Simulation summary

HSE06 gives RhIrV2 [#65] (1 + 1 superlattice) a calculated band gap of 0.00 eV.

SevenNet-l3i5 (machine-learned potential) predicts that Sn3Al2Sr2 [#12] has a bulk modulus of 36 GPa.

PET-OMAD-S (machine-learned potential) predicts that Ir2SiGeP2 [#6] (1 + 1 superlattice) has a shear modulus (Hill average) of 107.4 GPa, a Young's modulus (Hill average) of 269.4 GPa, a highest zone-centre vibration of the computed cell of 488.1 cm⁻¹, a Poisson's ratio (Hill average) of 0.255, a longitudinal speed of sound in a polycrystal of 5.735 km/s and a transverse speed of sound in a polycrystal of 3.291 km/s.

HSE06 predicts that hexagonal close-packed yttrium has a density of states within about 0.4 eV of the Fermi level of 1.425 states/eV per atom.

AM05 predicts that Nb3Si [#59] has a reflectance at 589 nm of 60.46 %, a refractive index at 589 nm of 3.561, an extinction coefficient at 589 nm of 3.902, a refractive index at 193 nm of 1.499 and an extinction coefficient at 193 nm of 2.634.

EAM (force field) gives Au3Cu3Pt2 [#13] (2 + 2 superlattice) a bulk modulus of 169 GPa.

r2SCAN gives AuCuAgI4 [#82] a lattice constant a of 6.207 Å, a lattice constant c of 12.19 Å, a density of 6.194 g/cm³, a mean distance to the nearest neighbour of 2.638 Å and a mean distance from I to its 3 nearest neighbours of 2.716 Å.

PBEsol predicts that LiSeAsS [#6] has a bulk modulus of 37 GPa.

r²SCAN+D3(BJ) predicts that a sheet of In2O (two layers, parallel, In over a deeper In) has a lattice constant a of 3.173 Å, a mean distance to the nearest neighbour of 2.409 Å, a height between the outermost atoms of 9.969 Å and a spacing of the two layers' centres of 6.842 Å.

HSE12s predicts that YGe2 [#141] has a volume of 21.6 Å³ per atom.

HSE06 gives CaMnO2 [Pmmm] (3 + 3 superlattice) a net magnetic moment of 1.25 μB per atom.

MS2 gives ZrCuNaS3 [#63] a calculated band gap of 0.76 eV. Experimentally, it has a band gap of 1.4 eV (powder, diffuse reflectance).

r2SCAN gives LaYOs4 [F-43m] (1 + 1 superlattice) a volume of 18.6 Å³ per atom.

PET-MAD-S 1.6 (machine-learned potential) predicts that TiZrTe2 [#187] (4 + 4 superlattice) has a formation energy of -0.88 eV per atom.

SevenNet-0 (machine-learned potential) gives InCdPt10 [#65] (2 + 2 superlattice) a volume of 16.4 Å³ per atom.

PET-OMat-S (machine-learned potential) gives CdAuY [#123] a bulk modulus of 73 GPa.

PET-OMat-S (machine-learned potential) predicts that IrNbSi [#216] has a Poisson's ratio (Hill average) of 0.304, a longitudinal speed of sound in a polycrystal of 5.769 km/s, a transverse speed of sound in a polycrystal of 3.063 km/s and an elastic Debye temperature of 391.9 K.

rev-vdW-DF2 gives Zr2TeSeS2 [P2/m] (2 + 2 superlattice) a formation energy of -1.41 eV per atom.

revTPSS gives PdTa [#129] (remark: doubtful: it includes the strain energy of another functional's geometry) a formation energy of -0.35 eV per atom.

PBEsol gives InPt5 [#65] (remark: doubtful: the average over energy may be far from the value at the Fermi level itself, and can even change the other way) a density of states within about 0.4 eV of the Fermi level of 0.827 states/eV per atom.

MACE-MPA-0 (machine-learned potential) gives In2SbAs [#129] (2 + 2 superlattice) a volume of 26.1 Å³ per atom.

r2SCAN gives LaYAl2O6 [P4/mmm] (1 + 1 superlattice) a volume of 10.4 Å³ per atom.

PBEsol gives MoRuCo [P63/mmc] a calculated band gap of 0.00 eV.

PBEsol gives BaSrCu2Si4 [C2/m] (2 + 2 superlattice) a formation energy of -0.36 eV per atom.